Simulation summary

## ZrTi3Co2Ni2Ge4 (Pm)
r2SCAN meta-GGA results
average volume per atom: 14.1 A^3/atom

## Cu2SiTe3 (Cm)
r2SCAN meta-GGA results
average volume per atom: 26.0 A^3/atom

## Mg2ZnO3 (Ama2)
r2SCAN meta-GGA results
average volume per atom: 14.4 A^3/atom

## Rb4HClBr2 (P2/m)
HSE06 hybrid DFT results
average volume per atom: 37.8 A^3/atom

## Mo4Pd5Pt3 (C2)
r2SCAN meta-GGA results
average volume per atom: 15.0 A^3/atom

## Cu2CdSiS2Se2 (P1)
DFT (PBEsol) results
remark: doubtful: it relaxed to a cell whose proportions differ from the given one's by over 8%
average volume per atom: 20.2 A^3/atom

## Co8PdPtNi4 (Pm)
r2SCAN meta-GGA results
average volume per atom: 11.5 A^3/atom

## Cu4Zn3Al2 (P-3m1)
r2SCAN meta-GGA results
average volume per atom: 12.8 A^3/atom

## In2AlN3 (P-3m1)
r2SCAN+D4 results
average volume per atom: 11.1 A^3/atom

## SrAgAl3Ga3 (P4mm)
HSE12s results
average volume per atom: 20.7 A^3/atom

## KInTe2 (I4/mcm)
PET-OMat-S (machine-learned potential) results
average volume per atom: 36.5 A^3/atom
lab value: volume = 33.78 Å³/atom (296 K, diffraction)

## La2PSe (C2/c)
DFT (PBEsol) results
average volume per atom: 27.0 A^3/atom

## ordered Sc2In0.5Al0.5 (P-6m2)
DFT (PBEsol) results
average volume per atom: 21.5 A^3/atom

## W4Re3MoSn4 (Amm2)
DFT (PBEsol) results
average volume per atom: 18.1 A^3/atom

## Sc2Si3 (Fdd2)
r2SCAN meta-GGA results
average volume per atom: 16.5 A^3/atom

## MgAl2S2Se2 (P1)
PET-OMAD-S (machine-learned potential) results
average volume per atom: 23.3 A^3/atom

## Sr2ZnSeO6 (Fm-3m)
BLYP+D3(BJ) results
average volume per atom: 12.3 A^3/atom

## Zr2PdBi3 (P-4m2)
PET-OMat-S (machine-learned potential) results
average volume per atom: 24.5 A^3/atom

## PtAu (P4/mmm)
MACE-MPA-0 (machine-learned potential) results
average volume per atom: 16.7 A^3/atom

## CdZn2STe2 (Cm)
PET-MAD-S 1.6 (machine-learned potential) results
average volume per atom: 27.4 A^3/atom

## MoAs2 (C2/m)
r2SCAN meta-GGA results
average volume per atom: 17.0 A^3/atom
lab value: MoAs2 (C2): volume = 16.77 Å³/atom (diffraction)

## Ca2Ti2S5O (Fmm2)
DFT (PBEsol) results
average volume per atom: 18.0 A^3/atom

## corundum-type V2O3 (R-3c)
SevenNet-l3i5 (machine-learned potential) results
average volume per atom: 10.7 A^3/atom
lab value: volume = 9.91 Å³/atom (diffraction)

## BaGd2PdO5 (P4/mbm)
r2SCAN meta-GGA results
average volume per atom: 14.3 A^3/atom
lab value: volume = 14.25 Å³/atom (diffraction)